Within WC, TiRh7 (Fm-3m) (+1% biaxial strain in the (001) plane) is found to have a density of states within about 0.2 eV of the Fermi level of 0.902 states/eV per atom. Within DFT-HSE06, Sc3MgGa2 (P4/mmm, #123) is found to have a density of states within about 0.2 eV of the Fermi level of 0.430 states/eV per atom. Fe2AlB2 MAB phase was studied in r2SCAN+SOC, where its density of states within about 0.2 eV of the Fermi level equals 0.139 states/eV per atom, its largest spin moment on one atom equals 1.602 μB and its largest orbital moment on one atom, in size equals 0.007 μB. In experiments on it, the ordered moment is 1.3 μB (for Fe, at 8 K, by neutron diffraction, on a powder). Within r2SCAN+rVV10, Pt2NiRu5 (I4/mmm, #139) is found to have a density of states within about 0.2 eV of the Fermi level of 1.175 states/eV per atom. HfW2C2 (R-3m, #166) was studied in DFT-HSE06, where its density of states within about 0.2 eV of the Fermi level equals 0.356 states/eV per atom. LaFeGa5 (P4/mmm) was studied in DFT-HSE06 (remark: not the ground state; doubtful), where its density of states within about 0.2 eV of the Fermi level equals 0.333 states/eV per atom, its shear modulus (Hill average) equals 57.28 GPa, its Young's modulus (Hill average) equals 140.9 GPa, its elastic constant C11 equals 169.2 GPa, its elastic constant C12 equals 36.07 GPa and its elastic constant C13 equals 53.50 GPa. MgPt4AgSb (P4/mmm, #123) was studied in DFT-PBEsol, where its density of states within about 0.2 eV of the Fermi level equals 0.270 states/eV per atom, its shear modulus (Hill average) equals 59.82 GPa, its Young's modulus (Hill average) equals 160.9 GPa, its elastic constant C11 equals 231.1 GPa, its elastic constant C12 equals 151.8 GPa and its elastic constant C13 equals 143.5 GPa. Hf4CuC2S (P-6m2, #187) was studied in BEEF-vdW, where its density of states within about 0.2 eV of the Fermi level equals 0.594 states/eV per atom.